DFT results

## tetragonal Ag<sub>3</sub>Cu (P4/mmm, tetragonal)
HSE06 hybrid DFT results
N(E) within ~0.2 eV of E<sub>F</sub>: 0.232 states/eV per atom
average band velocity magnitude at E<sub>F</sub>: 12.11 10⁵ m/s

## tetragonal Cs<sub>2</sub>RhClBr<sub>5</sub> (I4mm, tetragonal)
DFT (PBEsol) results
shear sound speed (polycrystalline): 1.066 km/s
elastic Debye temperature θ<sub>D</sub>: 112.2 K

## tetragonal Ba<sub>2</sub>InO<sub>3</sub>F (P4/nmm, tetragonal), -1% equibiaxial strain in (001)
DFT (PBEsol) results
static dielectric constant: 23

## MoPAs (Cmc21)
r2SCAN meta-GGA results
cell volume per atom: 16 Å3/atom

## rhombohedral ordered ZnS<sub>0.75</sub>Te<sub>0.25</sub> (R3m, rhombohedral), -4.5% [0001] uniaxial strain
r2SCAN meta-GGA results
ΔE vs. the undeformed cell: 15.67 meV/atom
uniaxial stress σ (positive in tension): -5.047 GPa

## cubic YRhTe (F-43m, cubic)
DFT-LDA results
effective mass of electrons: 0.17 m0

## Ta3N5 (Cmcm)
DFT (PBEsol) results
unit cell dimension a: 3.878 Å
unit cell dimension b: 10.21 Å
length of lattice vector c: 10.24 Å
calculated density: 10.04 g cm⁻³
mean NN distance: 1.993 Å
lab value: a = 3.886, b = 10.212, c = 10.262 Å (diffraction, on the paper's own axes), density = 9.85 g/cm³

## trigonal Mg<sub>2</sub>Y<sub>3</sub>In (P-3m1, trigonal)
MS-PBEl results
E<sub>form</sub>: -0.3 eV per atom

## orthorhombic Pb<sub>2</sub>Ge<sub>3</sub>SeTe<sub>4</sub> (Imm2, orthorhombic)
r2SCAN meta-GGA results
lowest ω<sub>opt</sub>(Γ) (< 0 if imaginary): -78.46 cm⁻¹

## AlB2N3 (P3m1), at 5 GPa
r2SCAN meta-GGA results
remark: without LO-TO splitting
highest optical phonon frequency at Γ: 1192 cm⁻¹

## cubic AuNi<sub>7</sub> (Fm-3m, cubic)
DFT (PBEsol) results
N(E) within ~0.2 eV of E<sub>F</sub>: 1.681 states/eV per atom
spin polarisation of the electronic states near the Fermi level: -80.47 %
Voigt–Reuss–Hill shear modulus: 92.49 GPa
VRH-averaged elastic modulus E: 243.3 GPa
elastic stiffness c11: 295.7 GPa
elastic stiffness c12: 181.8 GPa

## tetragonal HfCu<sub>5</sub>Al (P4/mmm, tetragonal)
r2SCAN meta-GGA results
E<sub>form</sub>: 0.1 eV per atom

## delafossite copper indium oxide (R-3m, rhombohedral), +2.4% shear deformation between [0001] and [1-100]
WC results
lowest ω<sub>opt</sub>(Γ) (< 0 if imaginary): 116.3 cm⁻¹

## La2ScInO6 (R-3)
HSE06 hybrid DFT results
lowest ω<sub>opt</sub>(Γ) (< 0 if imaginary): -76.46 cm⁻¹

## cubic Nb<sub>3</sub>Ru (Fm-3m, cubic), at 10 GPa
DFT (PBEsol) results
lowest ω<sub>opt</sub>(Γ) (< 0 if imaginary): 213.1 cm⁻¹

## NiAs-type NbS (P63/mmc), +2% uniaxial strain along [1-100]
mBEEF results
N(E) within ~0.2 eV of E<sub>F</sub>: 0.624 states/eV per atom
average band velocity magnitude at E<sub>F</sub>: 5.580 10⁵ m/s
ΔE vs. the undeformed cell: 2.869 meV/atom
uniaxial stress σ (positive in tension): 3.613 GPa

## rhombohedral CdPbBr<sub>6</sub> (R-3, rhombohedral)
HSE06 hybrid DFT results
remark: without LO-TO splitting
highest optical phonon frequency at Γ: 166 cm⁻¹

## monoclinic SrAl<sub>4</sub>S<sub>7</sub> (C2/c, monoclinic), +1% [010] uniaxial strain
DFT (PBEsol) results
cell volume per atom: 24 Å3/atom

## tetragonal ordered Sc<sub>0.5</sub>Al<sub>0.5</sub>N (P4/mmm, tetragonal), at 3 GPa
vdW-DF3-opt1 results
computed E<sub>g</sub> (direct): 0.646 eV

## orthorhombic ordered PbSe<sub>1.5</sub>S<sub>0.5</sub> (Fmm2, orthorhombic)
PET-OMAD-S (machine-learned potential) results
lowest ω<sub>opt</sub>(Γ) (< 0 if imaginary): -52.91 cm⁻¹

## tetragonal LiZnAsO<sub>4</sub> (I-4, tetragonal)
r2SCAN meta-GGA results
effective mass of electrons: 0.46 m0

## BaLaAgS3 (Cmcm), -3% uniaxial strain along [001]
r2SCAN meta-GGA results
lowest ω<sub>opt</sub>(Γ) (< 0 if imaginary): 49.57 cm⁻¹

## triclinic SnPbGe<sub>2</sub>Si<sub>8</sub> (P1, triclinic)
DFT (PBEsol) results
E<sub>form</sub>: 0.1 eV per atom

## triclinic BaBO<sub>3</sub> (P1, triclinic), at 3 GPa
DFT (PBEsol) results
static dielectric constant: 9

## monoclinic CsRbLi<sub>4</sub>Cl<sub>6</sub> (C2/m, monoclinic)
HSE06 hybrid DFT results
E<sub>form</sub>: -2.0 eV per atom

## tetragonal Nb<sub>2</sub>NiSi<sub>2</sub> (P4/mbm, tetragonal)
HSE06 hybrid DFT results
bulk elastic modulus: 207 GPa

## tetragonal NaBaZr<sub>2</sub>O<sub>6</sub> (P4/mmm, tetragonal)
HSE06 hybrid DFT results
lowest ω<sub>opt</sub>(Γ) (< 0 if imaginary): -50.35 cm⁻¹

## rhombohedral ordered Si<sub>0.125</sub>Ge<sub>0.875</sub> (R3, rhombohedral)
Tersoff (force field) results
cell volume per atom: 21 Å3/atom

## trigonal AlNbMo<sub>4</sub> (P-3m1, trigonal)
OFR2 results
N(E) within ~0.2 eV of E<sub>F</sub>: 0.804 states/eV per atom

## monoclinic ordered SrCd<sub>2</sub>Al<sub>0.5</sub>In<sub>0.5</sub>Si (C2, monoclinic)
HISS results
N(E) within ~0.2 eV of E<sub>F</sub>: 0.184 states/eV per atom

## rhombohedral K<sub>2</sub>ScTlI<sub>6</sub> (R3, rhombohedral)
r2SCAN+D3(BJ)-ATM results
harmonic mean of the directional hole effective masses: 1.251 m0

## tetragonal Zr<sub>2</sub>PdH<sub>2</sub> (I4/mmm, tetragonal)
SevenNet-0 (machine-learned potential) results
E<sub>form</sub>: -0.6 eV per atom